Calculated properties

crystal  space group  case  method  remark  result  expt.
TaVMoC$_{2}$  R3m, rhombohedral  (11$\bar{2}$0) face, 4.5 Å thick film  DFT-PBEsol  -  density of states within about 0.2 eV of the Fermi energy 0.758 states/eV per atom  -
MgIrGe  P-62m  In substituting for Ge (next to 3 Ir and 6 Mg), 1 in 9  MS-PBEl  -  density of states within about 0.4 eV of the Fermi energy 0.328 states/eV per atom  -
HfRhNi$_{4}$  F$\bar{4}$3m, cubic  -  vdW-DF2  -  density of states within about 0.4 eV of the Fermi energy 1.599 states/eV per atom  -
Mg$_{2}$RhIn$_{3}$  Pmma, orthorhombic  neutral V$_{\mathrm{Mg}}$ (10-fold site), calculated in a cell of 24 atoms  DFT (r2SCAN)  -  density of states within about 0.4 eV of the Fermi energy 0.388 states/eV per atom  -
Pt$_{5}$PdGe$_{2}$Si  Amm2, orthorhombic  (0 1 0) face, 17.1 Å thick film  PET-OMAD-S (machine-learned potential)  -  surface energy γ 1.44 J m⁻²  -
WSSe  Pmma, orthorhombic  -  r2SCAN+D3(BJ)  -  directionally averaged hole effective mass (harmonic mean) 0.745 m₀  -
ZrAgAl  P$\bar{6}$2m, hexagonal  (10$\bar{1}$0) face, 5.9 Å thick film  DFT (r2SCAN)  -  surface energy γ 1.93 J m⁻²  -
HfAg  P4/nmm  (001) surface, 6.5 Å film  DFT-PBEsol  -  work function φ 4.19 eV  -
In$_{2}$TeMoO$_{8}$  Cmmm, orthorhombic  (0 1 0) face, 10.4 Å thick film  hybrid DFT (HSE06)  -  E$_{vac}$ − E$_{VBM}$ 5.80 eV  -
IrRhCoAl3  Pmm2  neutral Ir vacancy (next to 8 Al, 2 Co and 4 Ir), 48-atom cell  DFT (r2SCAN)  -  density of states within about 0.4 eV of the Fermi energy 0.257 states/eV per atom; spin polarization around the Fermi energy 21.69 %; highest spin moment of any atom 0.862 Bohr magnetons  -
alpha-Li2IrO3  C2/m  Rh substituting for Ir, 1 in 6  DFT (r2SCAN)  -  cell length a 5.253 angstrom; cell length b 8.414 angstrom; lattice constant c 5.159 angstrom; average distance from the impurity site to the 6 nearest atoms 2.028 angstrom; volume change per atom -0.308 %  -
Mg$_{4}$Au$_{2}$Ag$_{3}$  P$\bar{3}$m1, trigonal  -  MS0  -  density of states within about 0.4 eV of the Fermi energy 0.262 states/eV per atom  -
TaW$_{2}$MoAs$_{6}$  Cm, monoclinic  neutral Ta$_{\mathrm{W}}$ (6-fold site), relative to the pure elements, supercell of 30 atoms  DFT-PBEsol  -  defect formation enthalpy ΔH$_{f}$ -0.54 eV  -
BaYAgSe$_{3}$  Cmcm, orthorhombic  (1 1 0) face, 4.0 Å thick film  HSE12s  -  computed bandgap 1.93 eV  -
Co2B  I4/mcm  V substituting for Co, 6.25% V  DFT-PBEsol  -  density of states within about 0.4 eV of the Fermi energy 1.018 states/eV per atom; spin polarization around the Fermi energy -37.43 %; net magnetic moment of the simulation cell (spin only) 11.54 Bohr magnetons; highest spin moment of any atom 1.276 Bohr magnetons  -
Mg$_{2}$ZnO$_{3}$  P4$_{2}$/mmc, tetragonal  Cd$_{\mathrm{Zn}}$, 1 of 8 replaced  DFT-PBEsol  -  substitution energy 1.02 eV  -
beta-tellurium trioxide  -  Se$_{\mathrm{O}}$, 1 of 24 replaced  DFT (r2SCAN)  -  computed largest spacing between adjacent energy levels near the Fermi level 1.142 eV; computed energy separation between the highest filled and lowest empty states 0.029 eV  undoped TeO3 (VF3-type rhombohedral (phase I, beta-TeO3), R-3c): band gap = 3.25 eV (powder)
Hf$_{3}$VS$_{2}$Se$_{6}$  Cm, monoclinic  nanosheet, layer count 2  r2SCAN+D3(BJ)  -  energy of cleavage 0.38 J m⁻²  -
Ni2B  I4/mcm  Cl substituting for B, 1 in 8  MACE-MPA-0 (machine-learned potential)  -  substitution energy 3.77 eV  -
Sc$_{5}$P$_{4}$O  I4, tetragonal  vanadium incorporated on the Sc sublattice (13-fold site), 1 of 15 replaced  DFT (r2SCAN)  -  substitution energy 2.14 eV  -
Fe$_{11}$Si$_{5}$  Pm$\bar{3}$m, cubic  Sn$_{\mathrm{Fe}}$ (next to 8 Fe), x_Sn = 4.55%  DFT (r2SCAN)  -  density of states within about 0.4 eV of the Fermi energy 0.602 states/eV per atom; spin polarization around the Fermi energy 22.61 %; net magnetic moment of the simulation cell (spin only) 21.21 Bohr magnetons; highest spin moment of any atom 2.920 Bohr magnetons  -
SrIn$_{5}$  P6/mmm, hexagonal  (10$\bar{1}$0) face, 4.5 Å thick film  r2SCAN+rVV10  doubtful  work function φ 4.20 eV  -
Ti$_{2}$GeO$_{6}$  P4$_{2}$/mnm, tetragonal  -  DFT-PBEsol  without LO-TO splitting  top zone-centre optical mode 793 cm-1  -
Hg$_{3}$Zn$_{3}$Se$_{2}$Te$_{4}$  Cm, monoclinic  -  B3LYP  -  computed largest spacing between adjacent energy levels near the Fermi level 1.019 eV; computed energy separation between the highest filled and lowest empty states 1.019 eV  -
AuCu$_{5}$  P$\bar{6}$2m, hexagonal  neutral V$_{\mathrm{Cu}}$ (next to 3 Au and 9 Cu), supercell of 36 atoms, under copper-rich conditions  hybrid DFT (HSE06)  doubtful: it includes the strain energy of another functional's geometry  defect formation enthalpy ΔH$_{f}$ 0.71 eV  -
Li$_{4}$Tl$_{2}$ICl$_{5}$  I$\bar{4}$2m, tetragonal  -  DFT (r2SCAN)  -  volume per atom 25.0 A^3/atom  -
β-gallium(II) sulfide  -  I$_{\mathrm{S}}$, 1 of 16 replaced  DFT (LDA)  doubtful: it includes the strain energy of another functional's geometry  substitution energy 1.62 eV  -
In$_{3}$GaP$_{3}$As  Amm2, orthorhombic  -  DFT (r2SCAN)  -  cell length a 4.137 angstrom; cell length b 8.255 angstrom; lattice constant c 11.70 angstrom  -
HfZrC  P3m1  (11-20) surface, 8.2 Å film  DFT-PBEsol  -  surface energy γ 2.51 J m⁻²  -
ZrVCu$_{2}$Ge$_{4}$  P4mm, tetragonal  Ga$_{\mathrm{Ge}}$ (next to 4 Cu and 4 V), 1 of 16 replaced  DFT-PBEsol  -  substitution energy -0.02 eV  -
MgHgS$_{2}$  Pmc2$_{1}$, orthorhombic  (1 1 0) face, 10.6 Å thick film  hybrid DFT (HSE06)  -  computed bandgap 2.63 eV  -
CsPbInBrCl$_{5}$  P1, triclinic  -  DFT (r2SCAN)  -  volume per atom 37.7 A^3/atom  -